Simulation summary

Ce2Ru3Pt3B4 in P6/mmm, +1.5% uniaxial strain along [0001] by DFT (PBEsol) => lattice constant a 5.619 Å, c-axis length 5.908 Å, D_calc 12.46 g cm⁻³, average nearest-neighbor distance 2.270 Å, shortest bond length from Ce to its first coordination sphere 2.712 Å, longest Ce bond length in the first coordination shell 2.712 Å
SnMn3C in Pm-3m, cubic by DFT (PBEsol) => lattice constant a 3.842 Å, D_calc 8.653 g cm⁻³, average nearest-neighbor distance 2.080 Å, shortest bond length from Mn to its first coordination sphere 1.921 Å, longest Mn bond length in the first coordination shell 1.921 Å [experiment: a = 3.981 Å (295 K, X-ray powder diffraction)]